As2 B1 In2 Sb1 [Imm2], -0.75% biaxial strain in the (001) plane by GLLB-SC -> calculated lowest direct band-gap energy E_dir 0.340 eV
InGa2AlO6 [R3], +2.4% biaxial strain in the (0001) plane by DFT (LDA) -> calculated lowest direct band-gap energy E_dir 2.370 eV
2H-aluminium nitride, +2% biaxial strain in the (0001) plane, other dimensions held by WC -> calculated lowest direct band-gap energy E_dir 3.525 eV [measured: unstrained AlN (2H, P63mc): band gap 6.2 eV (300 K)]
titanium(IV) oxide (TiO₂) [P4₂/nmc], on the lattice of ZrO2 by hybrid DFT (HSE06) -> calculated lowest direct band-gap energy E_dir 3.479 eV [measured: unstrained TiO2 (anatase, I41/amd): smallest direct gap 3.98 eV (experiment quoted from earlier work)]
scandium orthoaluminate (ScAlO₃) [R-3c] by AM05 -> calculated lowest direct band-gap energy E_dir 3.986 eV
I2 P1 Pb1 Sc1 [P-6m2] by rVV10 -> calculated lowest direct band-gap energy E_dir 0.783 eV
O4 Pa1 Y1 [I4₁/amd], +1.5% biaxial strain in the (001) plane by hybrid DFT (HSE06) -> calculated lowest direct band-gap energy E_dir 4.540 eV
Hf2 K1 La1 O6 [Fm-3m] by DFT (PBEsol) -> calculated lowest direct band-gap energy E_dir 2.660 eV
Al1 B1 P2 [P-4m2] by DFT (r2SCAN) -> calculated lowest direct band-gap energy E_dir 1.042 eV
cubic boron nitride by DFT (LDA) -> calculated lowest direct band-gap energy E_dir 8.658 eV [measured: BN (hexagonal (layered), P63/mmc): smallest direct gap 6.42 eV (film, 300 K, photocurrent excitation spectroscopy)]
F10 Hf1 Sn3 [Pmmm] by DFT (PBE) -> calculated lowest direct band-gap energy E_dir 2.413 eV
Br3 I5 Mg4, 2D sheet, +3% biaxial strain in its plane by HSE06@PBE -> calculated lowest direct band-gap energy E_dir 4.726 eV
Li2 Nb1 O6 Ta1 [R-3], -0.75% uniaxial strain along [0001] by DFT (PBE) -> calculated lowest direct band-gap energy E_dir 2.938 eV
rutile MgF2 [P42/mnm], -1.5% uniaxial strain along [100] by DFT (r2SCAN) -> calculated lowest direct band-gap energy E_dir 8.064 eV [measured: unstrained MgF2 (P42/mnm): band gap 12.4 eV (reflectance)]
cubic diamond (carbon) by PBEsol0 -> calculated lowest direct band-gap energy E_dir 7.786 eV [measured: smallest direct gap 7.3 eV (diamond)]
In2Sc3N5 [Immm], on the lattice of Y2Sc3N5 by DFT (PBE) -> calculated lowest direct band-gap energy E_dir 1.038 eV
Bi2 Mg2 Sr1 [P-3m1] by DFT (r2SCAN) -> calculated lowest direct band-gap energy E_dir 1.046 eV
cristobalite-type boron orthophosphate [I-4], +2.25% biaxial strain in the (001) plane, other dimensions held by HSE06@PBE -> calculated lowest direct band-gap energy E_dir 9.471 eV
Cd1 Ga4 O8 Zn1 [F-43m], at 10 GPa by HSE06@PBE -> calculated lowest direct band-gap energy E_dir 3.945 eV
beta-tritin tetranitride by HSE06@PBE -> calculated lowest direct band-gap energy E_dir 1.317 eV [measured: Sn3N4 (γ, spinel, Fd-3m): band gap 1.55 eV]
Al6 Bi1 Sb5 [P-4m2] by hybrid DFT (HSE06) -> calculated lowest direct band-gap energy E_dir 1.659 eV
Li2TaNbS6 [R3] by HSE06@PBE -> calculated lowest direct band-gap energy E_dir 1.826 eV
In3AlSb4 [Pmm2], -1.5% biaxial strain in the (100) plane by PBE0 -> calculated lowest direct band-gap energy E_dir 1.502 eV
MgCd2ZnTe4 [Cm], -1% uniaxial strain along [001] by DFT (LDA) -> calculated lowest direct band-gap energy E_dir 0.848 eV
β-indium(II) selenide by optB86b-vdW -> calculated lowest direct band-gap energy E_dir 0.296 eV [measured: band gap 1.34 eV (as the energy of the lowest free exciton, at 17 K, by optical absorption, on a single crystal)]
Hf3 Se10 Zr2 [P-3m1], +0.5% biaxial strain in the (0001) plane by HSE06@PBE -> calculated lowest direct band-gap energy E_dir 1.985 eV
Mo1 S4 W1 [Cm], -3.6% biaxial strain in the (100) plane by HSE06@PBE -> calculated lowest direct band-gap energy E_dir 1.924 eV [measured: unstrained Mo1 S4 W1 (alloy, P63/mmc): smallest direct gap 1.92 eV (80 K, reflectance)]
Mo2 S1 Se1 Te2 [P3m1], -0.75% biaxial strain in the (0001) plane by DFT (LDA) -> calculated lowest direct band-gap energy E_dir 0.497 eV
Ge1 O2 Zn1 [P2₁/m] by hybrid DFT (HSE06) -> calculated lowest direct band-gap energy E_dir 2.504 eV
Al1 B3 N4 [Imm2] by rVV10 -> calculated lowest direct band-gap energy E_dir 2.833 eV
Al1 In1 N2 [R-3m], +2.25% uniaxial strain along [0001] by GW (G0W0 from PBEsol) -> calculated lowest direct band-gap energy E_dir 3.239 eV [measured: Al0.5In0.5N (alloy, wurtzite, P63mc): optical gap 2.56 eV (film, sputtered on sapphire, degenerate n-type 10^20-10^21 cm-3, Burstein-Moss shifted)]
Br1 Cl2 Li3 [P-6m2] by DFT (PBEsol) -> calculated lowest direct band-gap energy E_dir 4.466 eV